PBE run on Ni1 Si1 V1 [No. 216] finished: net spin moment = 0.30 μ_B/atom
PET-OMat-S (machine-learned potential) run on B1 N1 S2 Ti4 [No. 164] (remark: without LO-TO splitting) finished: ω_max(Γ) = 608 cm⁻¹
PBEsol run on Cd1 Hg1 S1 Te1 [No. 123] finished: D_calc = 8.220 g/cm³, average distance from each atom to its closest neighbor = 2.861 Å, lattice constant a = 4.046 Å, cell length c = 5.833 Å, ⟨d_NN⟩ (Cd site, 6-fold coordination) = 2.879 Å
LDA run on rock-salt rubidium chloride [No. 225] finished: volume = 32.4 Å³ per atom [experiment: volume 35.60 Å³/atom (diffraction)]
PBEsol run on Cu2 In1 O4 Sc1 [No. 12], ε_biax = -3% in the (010) plane finished: volume = 12.8 Å³ per atom
GFN1-xTB (tight binding) run on WC-type vanadium(III) nitride [No. 187] finished: volume = 7.8 Å³ per atom [experiment: VN (Fm-3m): volume 8.79 Å³/atom (diffraction)]
GFN1-xTB (tight binding) run on hcp Ru [P63/mmc], at 16 GPa finished: volume = 13.2 Å³ per atom [experiment: Ru (P63/mmc) at ambient pressure: volume 13.57 Å³/atom (diffraction)]
r²SCAN run on In2 Li1 Ru1 [No. 225] finished: electronic density of states near the Fermi level (within about 0.2 eV) = 0.487 states/eV per atom, average Fermi velocity = 6.627 10⁵ m/s